First-principles data

Task: estimate the r2SCAN+SOC result for Sn-site Al in tetragonal NiCuSn4 [P4/mmm] (site fraction 1/16).
Answer: density of electronic states g(E) within roughly 0.4 eV on either side of the Fermi level 0.361 states/eV per atom

Task: estimate the SevenNet-l3i5 (machine-learned potential) result for orthorhombic Ru2SnPb3 [Fmm2].
Answer: transverse wave speed cT in a polycrystalline solid 1.260 km s⁻¹ and ΘD (elastic) 151.3 K

Q: What does BEEF-vdW give for orthorhombic In3AlN2P2 [Pmm2]?
A: The density of electronic states g(E) within roughly 0.4 eV on either side of the Fermi level is 0.088 states/eV per atom.

Task: estimate the HSE06 result for a hexagonal Zr2V3Pt(10-10) slab [P6_3/mmc] (4.4 Å thick layer) (remark: doubtful: it includes the strain energy of another functional's geometry).
Answer: specific surface energy 2.28 J/m2

Q: What does PBEsol give for a thin film exposing the (010) face of Sr2Zn3O5 (thickness ≈ 8 Å, indices referred to the ordered cell, Mg substituted for the outermost Zn)?
A: The average nearest-neighbour interatomic distance is 2.043 Å, the thickness between the outermost atoms is 6.685 Å and the shortest interatomic distance between a substituted site and the remainder of the film is 1.979 Å.

Task: estimate the r2SCAN result for monoclinic La8Si7Ge [Cm].
Answer: formation energy from the elements -0.81 eV/atom

Q: What does PBEsol give for orthorhombic Fe2Ir [Cmcm] (remark: not the ground state; doubtful)?
A: The V/N is 11.5 Å³ per atom.

Task: estimate the PBEsol result for CdHg2Se3 [Cc].
Answer: theoretical E_gap (HOMO-LUMO) 0.000 eV

Task: estimate the MACE-MPA-0 (machine-learned potential) result for zinc-blende InP [F-43m].
Answer: V/N 26.7 Å³ per atom
In experiments on it, the volume is 25.41 Å³/atom (diffraction).

Task: estimate the r2SCAN result for Ta-site Ru in gamma′-TaCo3 (site fraction 1/8).
Answer: density of electronic states g(E) within roughly 0.4 eV on either side of the Fermi level 0.939 states/eV per atom

Q: What does TASK give for monoclinic Cu3AlIn2Se6 [C2]?
A: The theoretical energy gap is 0.95 eV.

Q: What does rVV10 give for monoclinic Ti2Mo3S10 [Cm]?
A: The B0 is 54 GPa.

Q: What does HSE06 give for Ir-site Pd in L12 TaIr3 [Pm-3m] (site fraction 1/24)?
A: The density of electronic states g(E) within roughly 0.4 eV on either side of the Fermi level is 0.245 states/eV per atom.

Task: estimate the optPBE-vdW result for an orthorhombic KAuSe(010) slab [Cmcm] (12.2 Å thick layer) (remark: doubtful: it includes the strain energy of another functional's geometry).
Answer: specific surface energy 0.30 J/m2

Task: estimate the HSE03 result for a neutral Ta vacancy in Ta3Ru [Pm-3n] (32-atom cell).
Answer: density of electronic states g(E) within roughly 0.4 eV on either side of the Fermi level 0.583 states/eV per atom

Q: What does HSEsol give for a monoclinic CsRbSb2S4(100) slab [C2] (19.7 Å thick layer)?
A: The EA is 2.51 eV.

Q: What does r2SCAN give for a neutral Pt vacancy (next to 2 Al and 10 Pt) in Pt7Al [Fm-3m] (32-atom cell)?
A: The density of electronic states g(E) within roughly 0.4 eV on either side of the Fermi level is 0.921 states/eV per atom.

Q: What does HSE06 give for a tetragonal Fe8Pt(100) slab [I4/mmm] (17.1 Å thick layer) (remark: doubtful: it includes the strain energy of another functional's geometry)?
A: The specific surface energy is 1.94 J/m2.

Q: What does r2SCAN give for orthorhombic TaNbNi2Si2 [Pmn2_1]?
A: The formation energy from the elements is -0.74 eV/atom.

Task: estimate the BEEF-vdW result for a tetragonal Hf4CuGa(101) slab [P4/mcc] (8.1 Å thick layer).
Answer: density of electronic states g(E) within roughly 0.2 eV on either side of the Fermi level 1.020 states/eV per atom

Task: estimate the PBEsol result for a thin film exposing the (001) face of Pt5Ni4 (≈8-Å-thick layer, film plane {210} in the underlying cubic frame, outermost Ni exchanged for Ir).
Answer: magnetic moment per atom 0.37 μ_B/atom

Q: What does LDA give for a freestanding sheet of trigonal Lu2CAt2 [P-3m1] (2-layer-thick film)?
A: The density of electronic states g(E) within roughly 0.2 eV on either side of the Fermi level is 0.120 states/eV per atom.

Task: estimate the r2SCAN result for a neutral Pd vacancy defect (site 4 of 4) in tetragonal TaPd9Ga2 [P4/mmm] (48 atoms per supercell) (remark: doubtful: the cells may differ in a second way, such as a distortion that only some of them made, so their differences needn't come from the stated change).
Answer: average nearest-neighbor outward relaxation at the defect site -0.081 Å and largest displacement of a host atom 0.412 Å

Task: estimate the HSE06 result for a trigonal Ca2MgIn6(11-20) slab [P-3m1] (9.6 Å thick layer).
Answer: density of electronic states g(E) within roughly 0.2 eV on either side of the Fermi level 0.460 states/eV per atom

Task: estimate the PBEsol+SOC result for As-site Fe in tetragonal CdAs2 [I4_122] (site fraction 1/16).
Answer: cell spin magnetic moment 2.998 μB, maximum spin magnetic moment on a single atom 2.759 μB and largest single-atom μ_orb (magnitude) 0.079 μB

Task: estimate the r2SCAN+D4 result for Cl substituting for F in Cs4HF3 [Pm-3m] (1 in 12).
Answer: energy of substitution 1.56 eV

Q: What does SCAN+rVV10 give for a (100) film of KLiS (about 13 Å thick, with Cs for the outermost K)?
A: The theoretical energy gap is 2.79 eV.

Q: What does PBEsol give for rhombohedral Fe6Co [R-3m]?
A: The transverse wave speed cT in a polycrystalline solid is 3.411 km s⁻¹ and the ΘD (elastic) is 510.4 K.

Task: estimate the optB86b-vdW result for In substituting for Sn (site 2 of 3) in ZrMn6Sn6 [P6/mmm] (1 in 18).
Answer: density of electronic states g(E) within roughly 0.4 eV on either side of the Fermi level 0.596 states/eV per atom, spin polarization near EF 0.46 %, cell spin magnetic moment 37.58 μB and maximum spin magnetic moment on a single atom 2.223 μB

Q: What does HSE06 give for a neutral La vacancy in a sheet of LaH2Cl (72-atom cell) (remark: doubtful: the cell's symmetry or starting geometry may have kept it from a lower structure)?
A: The EA is 4.59 eV.

Task: estimate the r2SCAN result for a tetragonal MnRu5Al4(110) slab [P4/mmm] (4.2 Å thick layer) (remark: doubtful).
Answer: electron work function 4.59 eV

Q: What does rVV10 give for a sheet of W2Mo3S4Se6 [Cm] (1 layer)?
A: The theoretical energy gap is 1.47 eV.